Crystal & Space group & Functional & Incompressibility [GPa] & lab value \\
\hline
TlInS2 & R-3m & DFT (r2SCAN) & 54 & - \\
KW3Te3 & P63/m & r2SCAN+rVV10 & 37 & - \\
KNa$_{2}$Pb$_{3}$Mg$_{3}$In$_{3}$Se$_{12}$ & P2/m, #10 & DFT (r2SCAN) & 51 & - \\
dicobalt boride & I4/mcm, #140 & DFT (r2SCAN) & 281 & - \\
NaLiMo2O4 & C2/m & r2SCAN+U & 105 & - \\
Nb2MoPb5Te2 & P4/mmm & r2SCAN+rVV10 & 47 & - \\
BaNbO$_{3}$ & P6$_{3}$/mmc, #194 & DFT (r2SCAN) & 156 & - \\
Co3NiSi4 & R3 & DFT (r2SCAN) & 238 & - \\
AuI & Cmcm & r2SCAN+D4 & 13 & AuI (P42/ncm): bulk modulus 18.1 GPa (295 K, synchrotron powder XRD in a diamond-anvil cell to 3.3 GPa) \\
protactinium monocarbide & P6$_{3}$/mmc, #194 & DFT (r2SCAN) & 183 & - \\
Ru$_{2}$Si & I4/mmm, #139 & DFT (r2SCAN) & 288 & - \\
RbSnBi & C222$_{1}$, #20 & DFT (r2SCAN) & 12 & - \\
GaTe & P-3m1 & r2SCAN+rVV10 & 26 & GaTe (C2/m): bulk modulus 30 GPa (lattice constants under pressure) \\
CdIn$_{5}$S$_{8}$ & F$\bar{4}$3m, #216 & r2SCAN+rVV10 & 70 & - \\
NaMoO$_{2}$ & P$\bar{1}$, #2 & DFT (r2SCAN) & 162 & - \\
AlCr(BO$_{3}$)$_{2}$ & C2/m, #12 & DFT (r2SCAN) & 192 & - \\
tellurium diiodide & Pnnm, #58 & DFT (r2SCAN) & 9 & - \\
TiV$_{6}$O$_{17}$ & C2/m, #12 & r2SCAN+D4 & 41 & - \\
Al$_{5}$SbTe$_{2}$ & I$\bar{4}$2m, #121 & r2SCAN+rVV10 & 47 & - \\
TlAlSiO$_{4}$ & Pnma, #62 & DFT (r2SCAN) & 64 & - \\
SnTa$_{2}$MoS$_{6}$ & P6$_{3}$22, #182 & DFT (PBEsol) & 73 & - \\
Li$_{3}$AuZnAlAs$_{3}$ & C222$_{1}$, #20 & DFT (r2SCAN) & 65 & - \\
ThRu$_{4}$As$_{10}$P$_{2}$ & C2/m, #12 & DFT (r2SCAN) & 145 & - \\
Mg$_{4}$Ti$_{3}$O$_{10}$ & P$\bar{1}$, #2 & DFT (r2SCAN) & 171 & - \\
ordered Ge$_{0.5}$Si$_{0.5}$S$_{2}$ & P$\bar{4}$m2, #115 & r2SCAN+rVV10 & 36 & - \\
PtGe2 & Pnnm & DFT (r2SCAN) & 126 & - \\
Co$_{2}$Pt$_{3}$ & I4/mmm, #139 & DFT (r2SCAN) & 237 & - \\
KBaYMoO$_{6}$ & F$\bar{4}$3m, #216 & DFT (r2SCAN) & 144 & - \\
LiNiCr(PO$_{4}$)$_{2}$ & Pmn2$_{1}$, #31 & r2SCAN+U & 131 & - \\
TlAgBi$_{2}$SnSe$_{3}$S$_{2}$ & R3m, #160 & r2SCAN+rVV10 & 53 & - \\
BaWSiN$_{4}$ & P6$_{3}$, #173 & DFT (r2SCAN) & 88 & - \\
KNaLiAs & P2$_{1}$/m, #11 & DFT (r2SCAN) & 13 & - \\